Computed values

Compound; Space group; System; Functional; Remark; Result; lab value
MnCdTe2; R3m; on the lattice of MnHgTe2; DFT (PBE); -; maximum local spin moment 4.164 Bohr magnetons; -
bismuth chromium iridium oxide (Bi2CrIrO6); P4mm; -; DFT (PBE); -; maximum local spin moment 2.221 Bohr magnetons; -
europium strontium titanium oxide (EuSrTi2O6); I-42m; -1% biaxial strain parallel to (100); DFT (PBEsol); -; "maximum local spin moment 6.429 Bohr magnetons; ΔE vs. the undeformed cell 2.973 meV per atom; average in-plane normal stress (+ tensile, − compressive) -3.876 GPa"; -
manganese palladium oxide (Mn4PdO5); P2/m; -; PBE+U; -; maximum local spin moment 4.560 Bohr magnetons; -
Ca3CrNiO6; C2/c; -; r2SCAN meta-GGA; -; maximum local spin moment 2.800 Bohr magnetons; -
cadmium manganese sulfide (Cd4MnS5); R3m; -2% biaxial strain parallel to (0001); DFT-LDA; -; "maximum local spin moment 3.959 Bohr magnetons; ΔE vs. the undeformed cell 6.369 meV per atom; average in-plane normal stress (+ tensile, − compressive) -2.136 GPa"; -
rutile-type nickel fluoride; -; -; WC; -; maximum local spin moment 1.622 Bohr magnetons; ordered moment = 2 μB (rutile, for Ni)
LiCrTe2; P-3m1; -; DFT (PBEsol); -; maximum local spin moment 3.012 Bohr magnetons; ordered moment = 3.09 μB (for Cr, 1.8 K, neutron powder diffraction)
barium manganese oxide (BaMn4O6); P-4m2; -; r2SCAN meta-GGA; -; maximum local spin moment 3.920 Bohr magnetons; -
cobalt(II) iodide; -; free-standing 2D crystal; HSE06 hybrid DFT; -; maximum local spin moment 1.277 Bohr magnetons; -
cobalt palladium lead antimonide (Co4Pd8PbSb3); Pmm2; -; DFT (PBE); -; maximum local spin moment 1.550 Bohr magnetons; -
CoFeGeSi; P21; -; rSCAN; -; maximum local spin moment 0.966 Bohr magnetons; -
Mn4InO8; P63mc; -; PBE+U; -; maximum local spin moment 4.530 Bohr magnetons; -
Rh-Pt-Pd-Au compound RhPt2Pd2Au3; P2/m; -; TPSS; doubtful; maximum local spin moment 0.837 Bohr magnetons; -
K2AgFeF6; Fm-3m; -; LDA+U; not the ground state; maximum local spin moment 4.344 Bohr magnetons; -
sodium silver vanadium fluoride (Na3Ag2V2F13); C2/m; -; r2SCAN meta-GGA; -; maximum local spin moment 1.020 Bohr magnetons; -